orthorhombic SnCd2O4 was studied in PBE, where its enthalpy of formation equals -1.31 eV atom⁻¹.
rock-salt TaC in Fm-3m was studied in vdW-DF2, where its lattice parameter a equals 4.554 Å. In experiments on TaC (Fm-3m), a = 4.455 Å.
Within r2SCANh, sulvanite NbCu3Se4 in P-43m is found to have a calculated band-gap energy of 2.16 eV. In the lab, it shows a band gap of 2.13 eV (optical).
Within r2SCAN+D3, MnPd in Pm-3m is found to have an enthalpy of formation of -0.54 eV atom⁻¹.
ZnCu2SiS4 in Pmn2_1 was studied in SCAN, where its enthalpy of formation equals -0.67 eV atom⁻¹.
Within PBE+U, spinel Fe2ZnO4 is found to have a bulk modulus of 159 GPa. Measurements on it find a bulk modulus of 166 GPa (normal spinel, powder).
Ba2RbP5O15 in Pc was studied in PBE, where its enthalpy of formation equals -2.46 eV atom⁻¹.
GaY in Cmcm was studied in rVV10, where its lattice parameter a equals 4.358 Å, its cell length b equals 10.937 Å and its lattice constant c equals 4.079 Å. Measurements on it find a = 4.302, b = 10.86, c = 4.073 Å (diffraction, on the paper's own axes).
Within r2SCANh, ZnBa2Si2O7 in C2/c is found to have a static εr of 8.8. Measurements on it find a static permittivity of 7 (polycrystal, microwave measurement).
Within r2SCAN0, InNaTe2 in I4/mcm is found to have a V/N of 31.5 A^3/atom. Experimentally, it has a volume of 31.53 Å³/atom (diffraction).
Within r2SCAN+rVV10, VCl3 in R-3 is found to have an energy of cohesion of 3.91 eV atom⁻¹. In experiments on it, the cohesive energy is 3.76 eV per atom (heats of formation).
forsterite (Mg2SiO4) was studied in revTPSS, where its enthalpy of formation equals -2.88 eV atom⁻¹. In experiments on it, the formation enthalpy is -2170.4 kJ/mol (olivine, 298.15 K).
Fe2B2O5 in P-1 was studied in r2SCAN+U, where its Fe spin magnetic moment ms equals 3.43 μ_B.
HfB2O5 in P2_1/c was studied in HSE06, where its calculated min. direct gap equals 6.44 eV.
Within BEEF-vdW, spinel Cr2ZnO4 is found to have a V/N of 10.7 A^3/atom. Experiment gives Cr2ZnO4 (Fd-3m) a volume of 10.32 Å³/atom (298 K, diffraction).
Hf2La2O7 pyrochlore was studied in optB88-vdW, where its enthalpy of formation equals -3.85 eV atom⁻¹.